Computed values

ordered InP0.5As0.5 [No. 115], +1.5% uniaxial strain parallel to [001] / LDA / volume 26.4 Å3/atom
K2HgO2 [No. 139] / PBE / volume 22.6 Å3/atom [experiment: volume = 21.42 Å³/atom (diffraction)]
GaSb (gallium antimonide) [No. 119], under 1.5 GPa / r2SCAN / volume 22.9 Å3/atom
Cd2AsCl [No. 160] / r2SCAN+D3(BJ) / volume 28.8 Å3/atom
zinc-blende boron nitride / r2SCAN / volume 5.9 Å3/atom [experiment: volume = 5.91 Å³/atom (diffraction)]
L12 LuGa3 / PET-OMAD-S (machine-learned potential) / volume 17.8 Å3/atom [experiment: volume = 18.11 Å³/atom (diffraction)]
Mn2SeTe [P-6m2] / PBE / volume 21.1 Å3/atom
ordered Sc0.5In0.5N [No. 166], +3% uniaxial strain parallel to [0001] / PBEsol / volume 12.2 Å3/atom
wurtzite aluminum antimonide, biaxial ε∥ = -0.75%, (10-10) plane / PBEsol / volume 29.0 Å3/atom [experiment: unstrained AlSb (F-43m): volume = 28.86 Å³/atom (diffraction)]
zinc-blende SiGe [F-43m], +1.5% biaxial strain in the (001) plane / LDA / volume 21.3 Å3/atom
MgCdZn2O4 [No. 5], C2 ordering / r2SCAN / volume 13.4 Å3/atom
demicheleite-(Cl) (bismuth sulfide chloride) / PBEsol+D3 / volume 23.9 Å3/atom [experiment: volume = 25.79 Å³/atom (diffraction)]
ordered MgS0.5Te0.5 [No. 156] / PBEsol / volume 27.5 Å3/atom
AuCrO2 [No. 12] / PBEsol / volume 11.6 Å3/atom
Mg3CdO4 [Pm-3m], +2% biaxial strain in the (001) plane / r2SCAN / volume 10.9 Å3/atom
WNbS2Se2 [No. 156], biaxial ε∥ = -1.5%, (0001) plane / PBE+D3(BJ) / volume 18.8 Å3/atom
ordered Ga0.5Al0.5Bi [No. 115] / WC / volume 31.8 Å3/atom
ordered ZnS0.75Te0.25 [No. 8], under 6 GPa / PBE / volume 20.6 Å3/atom
CaOsS3 [No. 62] / MACE-MPA-0 (machine-learned potential) / volume 18.5 Å3/atom
Rb2NiF6 (rubidium hexafluoronickelate(IV)) [No. 225] / PET-OMat-S (machine-learned potential) / volume 17.6 Å3/atom [experiment: volume = 16.83 Å³/atom (diffraction)]
FePdNi [Imm2], -3% uniaxial strain along [010] / MACE-MPA-0 (machine-learned potential) / volume 13.0 Å3/atom
Al2TeSe [R3m] / PET-OMat-S+D3(BJ) (machine-learned potential) / volume 27.4 Å3/atom
Ti2V2Si3Pd [Pmmm] / PBE / volume 13.9 Å3/atom
SnSi5 [P2/m] / PBE / volume 22.6 Å3/atom
Ta2Re2S7Se [No. 156] / PBE+D3(BJ) / volume 18.1 Å3/atom
V2Te3 [No. 148], biaxial ε∥ = +1%, (0001) plane / PET-OMat-S (machine-learned potential) / volume 25.3 Å3/atom
MgZnAl4O8 [No. 216] / r2SCAN / volume 9.4 Å3/atom
PbZnS2 [No. 160] / rev-vdW-DF2 / volume 26.2 Å3/atom
LaNdO3 [No. 156], biaxial ε∥ = -1.6%, (0001) plane / SevenNet-l3i5 (machine-learned potential) / volume 15.9 Å3/atom
CaCo2TiO6 [No. 155] / MACE-MPA-0 (machine-learned potential) / volume 10.5 Å3/atom
Mg2SnSiAs4 [No. 82] / PBEsol / volume 25.4 Å3/atom
Ga6AlAs6Sb [No. 8], biaxial ε∥ = -1.6%, (001) plane / GFN1-xTB (tight binding) / volume 23.9 Å3/atom